{"compound": "Zr2Zn2Ag2InAl", "space_group": "P-4m2", "method": "HSE12s+SOC", "theoretical bandgap energy [eV]": 0.00}
{"compound": "WMo2STe3Se2", "space_group": "Cm", "method": "rVV10", "theoretical bandgap energy [eV]": 0.80}
{"compound": "HfSnS4", "space_group": "P3m1", "method": "PBE0-1/3", "remark": "doubtful: the step to a band edge, which was taken from another method's bands, may not hold here", "theoretical bandgap energy [eV]": 3.16}
{"compound": "TiMoSi3C5", "space_group": "P3m1", "system": "(0001) in-plane biaxial strain of +2%", "method": "WC", "theoretical bandgap energy [eV]": 0.00}
{"compound": "Ti2HfRh3", "space_group": "P4/mmm", "method": "DFT-r2SCAN", "theoretical bandgap energy [eV]": 0.00}
{"compound": "InAl2BAs4", "space_group": "Amm2", "method": "HISS+SOC", "theoretical bandgap energy [eV]": 0.86}
{"compound": "BaNbAuAs2", "space_group": "I-4m2", "system": "using the BaNbNiAs2 cell parameters", "method": "r²SCAN-L", "theoretical bandgap energy [eV]": 0.00}
{"compound": "W", "space_group": "Cccm", "lab value": "W (phase not stated): band gap 0 eV (a metal, no gap)", "method": "DFT-HSE06", "theoretical bandgap energy [eV]": 0.00}
{"compound": "Pb4Ge2SeTe5", "space_group": "P3m1", "method": "DFT-r2SCAN", "theoretical bandgap energy [eV]": 1.00}
{"compound": "SnCl3Br", "space_group": "Pmn21", "system": "under 3 GPa", "method": "DFT (LDA)", "theoretical bandgap energy [eV]": 2.40}
{"compound": "BaPdO3", "space_group": "P63mc", "method": "evGW@r²SCAN", "theoretical bandgap energy [eV]": 3.93}
{"compound": "Ta2Cu2Si2AsP", "space_group": "P4mm", "system": "on the lattice of Zr2Cu2Si2AsP", "method": "HISS+SOC", "theoretical bandgap energy [eV]": 0.00}
{"compound": "NaAgF2", "space_group": "P21/m", "method": "DFT (LDA)", "theoretical bandgap energy [eV]": 0.56}
{"compound": "Ca3Y2LuRh6", "space_group": "Cmmm", "method": "WC", "theoretical bandgap energy [eV]": 0.00}
{"compound": "Al5P3As2", "space_group": "R3m", "system": "(0001) in-plane biaxial strain of -2.4%", "method": "DFT-PBEsol", "theoretical bandgap energy [eV]": 0.95}
{"compound": "MgCdSe2", "space_group": "P-4m2", "system": "(001) in-plane biaxial strain of -2.4%", "method": "HSEsol", "theoretical bandgap energy [eV]": 2.31}
{"compound": "LaInAl2N4", "space_group": "I-4", "system": "using the YInAl2N4 cell parameters", "method": "DD-r²SCANH", "theoretical bandgap energy [eV]": 2.60}
{"compound": "MgHgS2", "space_group": "Pmn21", "method": "DFT-HSE06", "theoretical bandgap energy [eV]": 1.86}
{"compound": "chalcopyrite MgSiAs2", "lab value": "band gap 1.83 eV", "method": "TASK", "theoretical bandgap energy [eV]": 2.14}
{"compound": "SrBi2ZrO6", "space_group": "R3", "system": "at 8 GPa", "method": "r²SCAN+D3(BJ)-ATM", "theoretical bandgap energy [eV]": 3.44}
{"compound": "CsAgAu2Se2", "space_group": "C2/m", "method": "HLE16", "theoretical bandgap energy [eV]": 3.09}
{"compound": "CsLiCdS2", "space_group": "P3m1", "method": "TPSSh", "theoretical bandgap energy [eV]": 2.47}
{"compound": "Sc3GeSe2", "space_group": "Immm", "method": "DFT-HSE06", "theoretical bandgap energy [eV]": 0.00}
{"compound": "LuTaO4", "space_group": "Cmc21", "method": "RS-DDH", "theoretical bandgap energy [eV]": 5.75}
{"compound": "RbHCl2", "space_group": "I4/mcm", "method": "DD-r²SCANH", "theoretical bandgap energy [eV]": 8.90}
{"compound": "HfZrCO", "space_group": "P4/mmm", "method": "DFT-HSE06", "theoretical bandgap energy [eV]": 0.00}
{"compound": "RaSrSTe", "space_group": "R3m", "method": "WC", "theoretical bandgap energy [eV]": 1.67}
{"compound": "monoclinic Ga2O3", "system": "(001) in-plane biaxial strain of -3%", "lab value": "unstrained Ga2O3 (monoclinic, C2/m): band gap 4.9 eV", "method": "HSEsol", "theoretical bandgap energy [eV]": 4.24}
{"compound": "Cs2K2ZnP2", "space_group": "R-3m", "method": "DFT-HSE06", "theoretical bandgap energy [eV]": 1.50}
{"compound": "CsNaCdS2", "space_group": "I-4m2", "method": "DFT-r2SCAN", "theoretical bandgap energy [eV]": 2.22}
{"compound": "Ca2Zn3", "space_group": "Immm", "method": "DFT-HSE06", "theoretical bandgap energy [eV]": 0.00}
{"compound": "Ba2FeO3", "space_group": "Immm", "method": "DFT-HSE06", "remark": "doubtful", "theoretical bandgap energy [eV]": 1.20}